DFT results

- PbCdS2 (P3m1): HSE06@PBE calculated band gap 1.8 eV
- CuZr (Cm): SCAN calculated band gap 0.0 eV
- Sn4S5Se3 (Pm), Pm order with 33% unlike pairs: HSEsol calculated band gap 1.2 eV; vs experiment: SnS1.25Se0.75 (alloy, P-3m1): optical gap 1.71 eV (300 K, piezoreflectance)
- GaAlTe3 (Cm): HSE06@PBE calculated band gap 0.6 eV
- ZrTi2SnS8, atomically thin sheet, +4% in-plane biaxial strain: GFN1-xTB (tight binding) calculated band gap 0.5 eV
- WMoCo3Ru3 (P-6m2): LDA calculated band gap 0.0 eV
- NiPt (Imm2): PBEsol calculated band gap 0.0 eV; vs experiment: Pt0.5Ni0.5 (alloy, disordered fcc, Fm-3m): band gap 0 eV (a metal, no gap)
- HfSnO4 (P4/mmm), under 12 GPa pressure: GW (G₀W₀@LDA) calculated band gap 2.5 eV
- ordered W0.5Mo0.5PBr (P-6m2), under 0.5 GPa pressure: vdW-DF-cx calculated band gap 0.0 eV
- Sn4C3Ge (Amm2): PBEsol calculated band gap 0.0 eV
- PtCo3Si4 (Amm2), +1% biaxial strain in the (010) plane: PBEsol calculated band gap 0.0 eV
- γ-CuBr (F-43m), +3% biaxial strain in the (001) plane: GW (G₀W₀@LDA) calculated band gap 1.3 eV; vs experiment: unstrained CuBr (zinc blende, F-43m): band gap 3.05 eV (298 K)